Calculated properties

r2SCAN meta-GGA gives Mg3ZnSe4 in Amm2, No. 38 (+2% (010) biaxial strain) (remark: without LO-TO splitting) a top optical phonon of 306 cm-1.
PET-OMat-S (machine-learned potential) predicts that La2Si2Te in R-3m, No. 166 has a shear modulus (Hill average) of 32.56 GPa, a Young's modulus (Hill average) of 83.23 GPa, an elastic constant C11 of 95.10 GPa, an elastic constant C12 of 41.62 GPa, an elastic constant C13 of 43.24 GPa and an elastic constant C33 of 118.8 GPa.
HSE06 hybrid DFT gives strontium sulfate in I4_1/amd, No. 141 (cell parameters taken from CaSO4) a calculated smallest direct gap of 8.482 eV.
PET-OMat-S (machine-learned potential) gives anti-CdI2-type dititanium oxide in P-3m1, No. 164 (+4.5% shear, axes [11-20] and [1-100]) (remark: without LO-TO splitting) a top optical phonon of 511 cm-1.
SCAN gives Na2LiTaSSe3 in Cm, No. 8 a calculated band gap of 3.04 eV.
r2SCAN meta-GGA predicts that TaPd5 in C2/m has a density of 13.05 g/cm³, a mean distance to the nearest neighbour of 2.726 Å, a lattice constant a of 8.883 Å, a lattice constant b of 3.845 Å, a lattice constant c of 5.605 Å and a β of the conventional cell of 108.6 °.
As measured, unstrained KAuSe2 (P4/mbm) has a highest zone-centre phonon of 231 cm⁻¹ (far-infrared absorption). HSE06 hybrid DFT predicts that KAuSe2 in P4/mbm, No. 127 (-3% (100) biaxial strain) (remark: without LO-TO splitting) has a top optical phonon of 241 cm-1.
PET-OMat-S (machine-learned potential) predicts that ZnMoO4 in I41/a (at 4 GPa) has a lowest optical phonon at the zone centre (negative if imaginary) of -83.73 cm⁻¹.
Stillinger-Weber (force field) predicts that Hg3ZnTe4 in Pm, No. 6 (under uniaxial strain of -3.6% in the [100] direction, other dimensions fixed) has a lowest optical phonon at the zone centre (negative if imaginary) of 39.07 cm⁻¹.
MACE-MPA-0 (machine-learned potential) gives SrLuZn2Si2 in P-3m1, No. 164 an energy of formation of -0.49 eV/atom.
In the lab, unstrained BP (F-43m) shows a volume of 11.68 Å³/atom (diffraction). GFN1-xTB (tight binding) predicts that wurtzite boron phosphide (-3.6% axial strain in the [0001] direction) has a volume of 11.6 Å³/atom.
BEEF-vdW predicts that PtPd4Bi in C2/m has a density of states within about 0.4 eV of the Fermi level of 0.792 states/eV per atom.